| Compound | Symmetry | Theory | Remark | Result | experiment |
|---|---|---|---|---|---|
| ordered Mg₀.₅Cd₀.₅Te₀.₂₅Se₀.₇₅ | C2 | r2SCAN+rVV10 | - | slope of ω(P) for the highest-energy phonon 9.5 cm-1/GPa; Gruneisen parameter of the highest phonon mode 1.59; min. Grüneisen γ (modes ≥ 50 cm-1) -1.1; bulk modulus 49 GPa | - |
| In₂ZnSe₂S₂ | C2 | r2SCAN+rVV10 | - | slope of ω(P) for the highest-energy phonon 6.6 cm-1/GPa; Gruneisen parameter of the highest phonon mode 0.84; min. Grüneisen γ (modes ≥ 50 cm-1) -0.2; bulk modulus 40 GPa | - |
| ScYO₂Te | P2₁/m | r2SCAN meta-GGA | - | slope of ω(P) for the highest-energy phonon 3.7 cm-1/GPa; Gruneisen parameter of the highest phonon mode 0.60; min. Grüneisen γ (modes ≥ 50 cm-1) 0.6; bulk modulus 89 GPa | - |
| A15 GaMo₃ | - | r2SCAN meta-GGA | - | slope of ω(P) for the highest-energy phonon 3.3 cm-1/GPa; Gruneisen parameter of the highest phonon mode 2.92; min. Grüneisen γ (modes ≥ 50 cm-1) 1.4; bulk modulus 242 GPa | - |
| LaFe2P2 | I4/mmm | r2SCAN meta-GGA | In frozen waves, with the same functional and other k-points, the mode nearest to the one at 173 cm⁻¹ lies at 202, so that frequency is doubtful | slope of ω(P) for the highest-energy phonon 5.7 cm-1/GPa; Gruneisen parameter of the highest phonon mode 1.52; min. Grüneisen γ (modes ≥ 50 cm-1) 0.66; bulk modulus 94 GPa | - |
| diindium trisulfide | I4₁/amd | r2SCAN meta-GGA | - | slope of ω(P) for the highest-energy phonon 8.5 cm-1/GPa; Gruneisen parameter of the highest phonon mode 1.33; min. Grüneisen γ (modes ≥ 50 cm-1) -0.1; bulk modulus 57 GPa | bulk modulus 63 GPa (powder, high-pressure X-ray diffraction) |
| B2 CoFe | - | r2SCAN meta-GGA | - | slope of ω(P) for the highest-energy phonon 2.4 cm-1/GPa; Gruneisen parameter of the highest phonon mode 1.69; min. Grüneisen γ (modes ≥ 50 cm-1) 1.69; bulk modulus 199 GPa | bulk modulus 188 GPa (300 K) |
| SnGeO4 | Cmmm | r2SCAN meta-GGA | - | slope of ω(P) for the highest-energy phonon 5.8 cm-1/GPa; Gruneisen parameter of the highest phonon mode 1.61; min. Grüneisen γ (modes ≥ 50 cm-1) -4.8; bulk modulus 226 GPa | - |
| YSiO | R-3m | r2SCAN meta-GGA | - | slope of ω(P) for the highest-energy phonon 4.2 cm-1/GPa; Gruneisen parameter of the highest phonon mode 1.04; min. Grüneisen γ (modes ≥ 50 cm-1) 0.7; bulk modulus 113 GPa | - |
| magnesium zinc oxide Mg₅ZnO₆ | C2/m | r2SCAN meta-GGA | - | slope of ω(P) for the highest-energy phonon 4.0 cm-1/GPa; Gruneisen parameter of the highest phonon mode 1.18; min. Grüneisen γ (modes ≥ 50 cm-1) 0.93; bulk modulus 171 GPa | - |
| ditantalum pentoxide | C2/m | r2SCAN+rVV10 | - | slope of ω(P) for the highest-energy phonon 7.1 cm-1/GPa; Gruneisen parameter of the highest phonon mode 1.56; bulk modulus 222 GPa | - |
| α-aluminium trifluoride | R-3c | r2SCAN meta-GGA | - | slope of ω(P) for the highest-energy phonon -0.4 cm-1/GPa; Gruneisen parameter of the highest phonon mode -0.02; min. Grüneisen γ (modes ≥ 50 cm-1) -0.02; bulk modulus 38 GPa | bulk modulus 53.06 GPa (powder, 295 K, diamond-anvil X-ray diffraction) |
| strontium tin oxide Sr₄Sn₃O₁₀ | I4/mmm | r2SCAN meta-GGA | - | slope of ω(P) for the highest-energy phonon 7.4 cm-1/GPa; Gruneisen parameter of the highest phonon mode 1.43; min. Grüneisen γ (modes ≥ 50 cm-1) 0.33; bulk modulus 147 GPa | - |
| nickel gallium oxide Ni₂GaO₄ | Fd-3m | r2SCAN+U | - | slope of ω(P) for the highest-energy phonon 5.2 cm-1/GPa; Gruneisen parameter of the highest phonon mode 1.53; min. Grüneisen γ (modes ≥ 50 cm-1) -0.44; bulk modulus 203 GPa | - |
| ScSn2 | I41/amd | r2SCAN meta-GGA | - | slope of ω(P) for the highest-energy phonon 5.8 cm-1/GPa; Gruneisen parameter of the highest phonon mode 1.74; min. Grüneisen γ (modes ≥ 50 cm-1) 1.3; bulk modulus 67 GPa | - |
| HgCu₂SiSe₂S₂ | Fmm2 | r2SCAN meta-GGA | - | slope of ω(P) for the highest-energy phonon 6.7 cm-1/GPa; Gruneisen parameter of the highest phonon mode 1.02; min. Grüneisen γ (modes ≥ 50 cm-1) 0.7; bulk modulus 71 GPa | - |
| copper cobalt fluoride CuCo₂F₆ | P4₂/mnm | r2SCAN+U | - | slope of ω(P) for the highest-energy phonon 7.0 cm-1/GPa; Gruneisen parameter of the highest phonon mode 1.59; min. Grüneisen γ (modes ≥ 50 cm-1) -13.4; bulk modulus 120 GPa | - |
| Rh2WO6 | P42/mnm | r2SCAN meta-GGA | - | slope of ω(P) for the highest-energy phonon 4.2 cm-1/GPa; Gruneisen parameter of the highest phonon mode 1.30; min. Grüneisen γ (modes ≥ 50 cm-1) -6.9; bulk modulus 257 GPa | - |
| niobium cobalt nitride Nb₄Co₂N | Fd-3m | r2SCAN meta-GGA | - | slope of ω(P) for the highest-energy phonon 4.0 cm-1/GPa; Gruneisen parameter of the highest phonon mode 1.64; min. Grüneisen γ (modes ≥ 50 cm-1) 0.8; bulk modulus 230 GPa | - |
| BeSnP2 | I-42d | r2SCAN meta-GGA | - | slope of ω(P) for the highest-energy phonon 13.2 cm-1/GPa; Gruneisen parameter of the highest phonon mode 1.84; min. Grüneisen γ (modes ≥ 50 cm-1) -0.4; bulk modulus 79 GPa | - |
| SrZn2P2 | P-3m1 | r2SCAN meta-GGA | - | slope of ω(P) for the highest-energy phonon 5.0 cm-1/GPa; Gruneisen parameter of the highest phonon mode 1.15; min. Grüneisen γ (modes ≥ 50 cm-1) 0.8; bulk modulus 70 GPa | - |
| ordered Ge₀.₂₅Si₀.₇₅O₂ | P3₂21 | r2SCAN meta-GGA | - | slope of ω(P) for the highest-energy phonon -1.8 cm-1/GPa; Gruneisen parameter of the highest phonon mode -0.06; min. Grüneisen γ (modes ≥ 50 cm-1) -0.5; bulk modulus 41 GPa | - |
| ordered Mg₀.₅Zn₀.₅O | R-3m | r2SCAN meta-GGA | - | slope of ω(P) for the highest-energy phonon 3.8 cm-1/GPa; Gruneisen parameter of the highest phonon mode 1.21; min. Grüneisen γ (modes ≥ 50 cm-1) 1.21; bulk modulus 179 GPa | - |
| bismuth tungsten oxide Bi₆WO₁₂ | R-3 | r2SCAN+rVV10 | - | slope of ω(P) for the highest-energy phonon 2.0 cm-1/GPa; Gruneisen parameter of the highest phonon mode 0.20; min. Grüneisen γ (modes ≥ 50 cm-1) -0.12; bulk modulus 81 GPa | - |
| manganese vanadium fluoride MnVF₅ | C2/c | r2SCAN+U | - | slope of ω(P) for the highest-energy phonon 8.4 cm-1/GPa; Gruneisen parameter of the highest phonon mode 1.21; bulk modulus 87 GPa | - |
| barium strontium zinc nitride BaSrZnN₂ | I4mm | r2SCAN meta-GGA | - | slope of ω(P) for the highest-energy phonon 7.1 cm-1/GPa; Gruneisen parameter of the highest phonon mode 0.66; min. Grüneisen γ (modes ≥ 50 cm-1) -0.4; bulk modulus 62 GPa | - |
| PbTi2O6 | C2/m | r2SCAN meta-GGA | - | slope of ω(P) for the highest-energy phonon 6.3 cm-1/GPa; Gruneisen parameter of the highest phonon mode 1.38; min. Grüneisen γ (modes ≥ 50 cm-1) -1.13; bulk modulus 158 GPa | - |
| Ag₂Ba₂SeSF₂ | P4mm | r2SCAN meta-GGA | - | slope of ω(P) for the highest-energy phonon 5.6 cm-1/GPa; Gruneisen parameter of the highest phonon mode 1.10; min. Grüneisen γ (modes ≥ 50 cm-1) 1.1; bulk modulus 55 GPa | - |
| TiPtGa | P63/mmc | r2SCAN meta-GGA | - | slope of ω(P) for the highest-energy phonon 2.1 cm-1/GPa; Gruneisen parameter of the highest phonon mode 1.21; min. Grüneisen γ (modes ≥ 50 cm-1) -0.3; bulk modulus 159 GPa | - |
| P₄ON₆ | Pnnm | r2SCAN meta-GGA | - | slope of ω(P) for the highest-energy phonon 4.7 cm-1/GPa; Gruneisen parameter of the highest phonon mode 0.52; min. Grüneisen γ (modes ≥ 50 cm-1) -8.7; bulk modulus 159 GPa | - |
| nickel zinc germanide Ni₂Zn₃Ge | Fd-3m | r2SCAN meta-GGA | - | slope of ω(P) for the highest-energy phonon 4.2 cm-1/GPa; Gruneisen parameter of the highest phonon mode 1.93; min. Grüneisen γ (modes ≥ 50 cm-1) 1.0; bulk modulus 140 GPa | - |
| vanadium nickel silicide V₆Ni₁₆Si₇ | Fm-3m | r2SCAN meta-GGA | In frozen waves, with the same functional and other k-points, the mode nearest to the one at 119 cm⁻¹ lies at 129, so that frequency is doubtful | slope of ω(P) for the highest-energy phonon 4.3 cm-1/GPa; Gruneisen parameter of the highest phonon mode 1.77; min. Grüneisen γ (modes ≥ 50 cm-1) 0.4; bulk modulus 202 GPa | - |